Calculated properties

In2MnZnF6 (space group Fm-3m), Cd substituting for Zn, 1 in 4
functional: HSE06
remark: doubtful: the cells may differ in a second way, such as a distortion that only some of them made, so their differences needn't come from the stated change
calculated widest band gap in the vicinity of the Fermi level: 3.476 eV
calculated gap between the highest occupied and lowest unoccupied levels: 3.476 eV

KFeCr2O8 (space group C2/m)
functional: HISS
remark: not the ground state
calculated widest band gap in the vicinity of the Fermi level: 3.542 eV
calculated gap between the highest occupied and lowest unoccupied levels: 3.542 eV
max. atomic spin moment m_s: 4.228 μ_B

Fr2GeP2 (space group Ibam)
functional: optB86b-vdW
calculated widest band gap in the vicinity of the Fermi level: 0.964 eV
calculated gap between the highest occupied and lowest unoccupied levels: 0.964 eV

CaC2N2S2 (space group P-1), In substituting for Ca, 1 in 6
functional: LDA
remark: doubtful: the moment doesn't fit the electron count, so bands are partly filled on this k-mesh
calculated widest band gap in the vicinity of the Fermi level: 2.231 eV
calculated gap between the highest occupied and lowest unoccupied levels: 0.000 eV

Li5NbO5 (space group C2/c), neutral niobium on the lithium site (NbLi) (site 1 of 3), 44 atoms per supercell
functional: MS1
calculated widest band gap in the vicinity of the Fermi level: 2.167 eV
calculated gap between the highest occupied and lowest unoccupied levels: 0.673 eV

tin selenide (SnSe) (space group I4/m), copper incorporated on the tin sublattice (CuSn), 1/12 substitution
functional: PBEsol
calculated widest band gap in the vicinity of the Fermi level: 0.594 eV
calculated gap between the highest occupied and lowest unoccupied levels: 0.000 eV
lab value: undoped SnSe (orthorhombic Pnma layered): band gap 0.86 eV (300 K, earlier reports)

zinc metavanadate (ZnV2O6) (space group C2)
functional: HSE06
calculated widest band gap in the vicinity of the Fermi level: 4.105 eV
calculated gap between the highest occupied and lowest unoccupied levels: 4.105 eV
lab value: ZnV2O6 (C2/m): band gap 2.09 eV (powder, diffuse reflectance)

CaYO2Cl (space group C2/m)
functional: evGW0@r²SCAN
calculated widest band gap in the vicinity of the Fermi level: 6.001 eV
calculated gap between the highest occupied and lowest unoccupied levels: 6.001 eV

ordered GeS0.375Se0.625 (space group P1), neutral sulfur on the selenium site (SSe) (site 3 of 4), 32 atoms per supercell
functional: LDA
calculated widest band gap in the vicinity of the Fermi level: 0.621 eV
calculated gap between the highest occupied and lowest unoccupied levels: 0.621 eV

monoclinic strontium orthosilicate, iridium incorporated on the silicon sublattice (IrSi), 1/4 substitution
functional: DD-r²SCANH
calculated widest band gap in the vicinity of the Fermi level: 4.437 eV
calculated gap between the highest occupied and lowest unoccupied levels: 4.437 eV
total spin moment m_s of the cell: 3 μ_B
max. atomic spin moment m_s: 1.846 μ_B

tin disulfide (SnS2) (space group R-3m), tantalum incorporated on the tin sublattice (TaSn) (site 2 of 2), 1/12 substitution
functional: TM
remark: doubtful: the moment doesn't fit the electron count, so bands are partly filled on this k-mesh
calculated widest band gap in the vicinity of the Fermi level: 0.425 eV
calculated gap between the highest occupied and lowest unoccupied levels: 0.000 eV
lab value: undoped SnS2 (berndtite, P-3m1): band gap 2.1 eV

Ba3SrTa2O9 (space group P63/m)
functional: HSE06
calculated widest band gap in the vicinity of the Fermi level: 5.816 eV
calculated gap between the highest occupied and lowest unoccupied levels: 5.816 eV

LiH3NI (space group P21), silver incorporated on the lithium sublattice (AgLi), 1/12 substitution
functional: mBJ
calculated widest band gap in the vicinity of the Fermi level: 5.101 eV
calculated gap between the highest occupied and lowest unoccupied levels: 5.101 eV

ordered Mg0.25Zn0.75S0.625Se0.375 (space group P3m1), mercury incorporated on the zinc sublattice (HgZn) (site 3 of 6), 1/18 substitution
functional: HSE06
calculated widest band gap in the vicinity of the Fermi level: 2.565 eV
calculated gap between the highest occupied and lowest unoccupied levels: 2.565 eV

MgHgZn4Te6 (space group P3m1), Be substituting for Mg, 1 in 4
functional: LC-ωPBE
calculated widest band gap in the vicinity of the Fermi level: 6.063 eV
calculated gap between the highest occupied and lowest unoccupied levels: 6.063 eV

lanthanum(III) selenide (La2Se3) (space group P21/m), tellurium incorporated on the selenium sublattice (TeSe) (4-fold site), 1/24 substitution
functional: MN12-SX
calculated widest band gap in the vicinity of the Fermi level: 1.404 eV
calculated gap between the highest occupied and lowest unoccupied levels: 1.404 eV
lab value: undoped La2Se3 (I-43d): band gap 2.3 eV

scandium oxyiodide (ScOI), bromine incorporated on the iodine sublattice (BrI) (2-fold site) in a sheet, 12.5% Br doping
functional: HSE06
calculated widest band gap in the vicinity of the Fermi level: 3.084 eV
calculated gap between the highest occupied and lowest unoccupied levels: 3.084 eV

Cd2HgSeTe2 (space group Cm), neutral tellurium vacancy defect (VTe) (next to 2 Cd and 2 Hg), 36 atoms per supercell
functional: GW (G₀W₀@r²SCAN)
calculated widest band gap in the vicinity of the Fermi level: 1.355 eV
calculated gap between the highest occupied and lowest unoccupied levels: 1.355 eV

LuO2 (space group C2/m)
functional: r²SCAN+rVV10
calculated widest band gap in the vicinity of the Fermi level: 4.284 eV
calculated gap between the highest occupied and lowest unoccupied levels: 4.284 eV

Mg2CoWO6 (space group R3), lithium incorporated on the magnesium sublattice (LiMg) (site 1 of 2), 1/8 substitution
functional: MS-PBEl
remark: doubtful
calculated widest band gap in the vicinity of the Fermi level: 1.270 eV

Ba2HgS3 (space group Pnma), phosphorus incorporated on the sulfur sublattice (PS) (site 3 of 3), 8.33% P doping
functional: HSE06
remark: doubtful
calculated widest band gap in the vicinity of the Fermi level: 1.003 eV

FeSi-type RuSi (space group P213)
functional: r²SCAN+rVV10
calculated widest band gap in the vicinity of the Fermi level: 0.300 eV
calculated gap between the highest occupied and lowest unoccupied levels: 0.300 eV
lab value: band gap 0.26 eV (electrical transport)

LiLa2FeO6 (space group R-3), lutetium incorporated on the lanthanum sublattice (LuLa), 12.5% Lu doping
functional: DD-RSH-CAM
remark: not the ground state
calculated widest band gap in the vicinity of the Fermi level: 1.873 eV
calculated gap between the highest occupied and lowest unoccupied levels: 1.873 eV
total spin moment m_s of the cell: 12 μ_B
max. atomic spin moment m_s: 3.449 μ_B

Y2ScN3 (space group Immm), selenium incorporated on the nitrogen sublattice (SeN) (site 2 of 2), 6.67% Se doping
functional: r2SCAN
calculated widest band gap in the vicinity of the Fermi level: 0.628 eV
calculated gap between the highest occupied and lowest unoccupied levels: 0.000 eV

Ba4B2N4O (space group Cmce)
functional: r²SCAN+SOC
calculated widest band gap in the vicinity of the Fermi level: 3.241 eV
calculated gap between the highest occupied and lowest unoccupied levels: 3.241 eV

silver arsenate (Ag3AsO4) (space group P-1)
functional: HISS
calculated widest band gap in the vicinity of the Fermi level: 2.028 eV
calculated gap between the highest occupied and lowest unoccupied levels: 2.028 eV
lab value: Ag3AsO4 (P-43n): optical gap 1.55 eV (from a Tauc plot for direct transitions, at an unstated temperature, by diffuse reflectance, on a powder)

ordered W0.25Mo0.75Se0.5Te1.5 (space group Cm)
functional: rVV10
calculated widest band gap in the vicinity of the Fermi level: 0.529 eV
calculated gap between the highest occupied and lowest unoccupied levels: 0.529 eV

Ba2Sc2O5 (space group Ima2), neutral O vacancy (6-fold site), 36-atom cell
functional: B3LYP
remark: doubtful: a hybrid seldom loses a moment, so this one has probably kept a false state from its start
calculated widest band gap in the vicinity of the Fermi level: 2.558 eV
total spin moment m_s of the cell: 0.000 μ_B
max. atomic spin moment m_s: 0.079 μ_B

Sn3PtS6Se2 (space group P3m1), arsenic incorporated on the selenium sublattice (AsSe) (next to 3 Pt), 1/6 substitution
functional: HSE06+D3(BJ)
calculated widest band gap in the vicinity of the Fermi level: 0.309 eV
calculated gap between the highest occupied and lowest unoccupied levels: 0.000 eV

Mg2CdZn3S6 (space group Cm), neutral zinc vacancy defect (VZn) (site 1 of 3), 48 atoms per supercell
functional: HSE06
calculated widest band gap in the vicinity of the Fermi level: 2.772 eV
total spin moment m_s of the cell: 2 μ_B
max. atomic spin moment m_s: 0.314 μ_B

CsScHgF6 (space group P312), neutral hydrogen interstitial (H_i), 27 atoms per supercell
functional: evGW@r²SCAN
remark: doubtful
calculated widest band gap in the vicinity of the Fermi level: 4.425 eV

ordered Ga0.5Al0.5BAs2 (space group Amm2), silicon incorporated on the aluminum sublattice (SiAl), 1/4 substitution
functional: HSE06
remark: doubtful: the k-mesh, or the interpolation on it, may be too coarse
calculated widest band gap in the vicinity of the Fermi level: 1.181 eV